{"compound": "FeUO4", "space_group": "Pbcn", "system": "(111) surface", "method": "r²SCAN", "ionization energy [eV]": 5.0}
{"compound": "C20H19O4NS", "space_group": "P1", "method": "HSE", "calculated least direct gap [eV]": 3.40}
{"compound": "Fe2Si", "space_group": "P-3m1", "method": "r²SCAN", "remark": "not an altermagnet", "spin polarisation of a current along its best direction [%]": 0.00, "largest altermagnetic splitting [eV]": 0.00, "mean altermagnetic splitting [eV]": 0.000}
{"compound": "Sr2CuCrO3S", "space_group": "P4/nmm", "method": "r²SCAN", "formation energy [eV/atom]": -2.3}
{"compound": "(112) ordered Sn0.75Ge0.25 surface", "space_group": "P-4m2", "method": "r²SCAN", "surface energy [J/m2]": 0.7}
{"compound": "ordered Ga0.25Al0.75Sb", "space_group": "P-43m", "method": "r²SCAN+rVV10", "formation energy [eV/atom]": -0.2}
{"compound": "dilead molybdate", "space_group": "C2/m", "method": "r²SCAN", "formation energy [eV/atom]": -1.8, "lab value": "formation enthalpy -1274 kJ/mol (298.15 K, solution calorimetry)"}
{"compound": "GeSeS", "space_group": "P21/c", "method": "r²SCAN", "density [g/cm³]": 3.70, "energy above competing phases [meV/atom]": 8, "cohesive energy [eV/atom]": 3.47, "lab value": "GeSeS (α): density 4 g/cm³"}